- LaAg (Pm-3m): PBEsol C44 23.93 GPa, directionally averaged bare plasma frequency 5.235 eV, direction-averaged resistivity scaling figure of merit (ρ_0λ) 10.15 10⁻¹⁶ Ω m², polycrystalline Poisson's ratio ν (Hill average) 0.389, longitudinal wave velocity of the polycrystalline aggregate 3.156 km s⁻¹, transverse elastic wave velocity in the polycrystal 1.347 km s⁻¹ [lab value: C44 20.9 GPa (270 K, elastic constant measurement)]
- CuBiSCl2 (Cmcm), -3% [010] uniaxial strain, lateral dimensions fixed: PBE lowest Γ-point phonon frequency excluding acoustic modes (imaginary reported as negative) -34.36 1/cm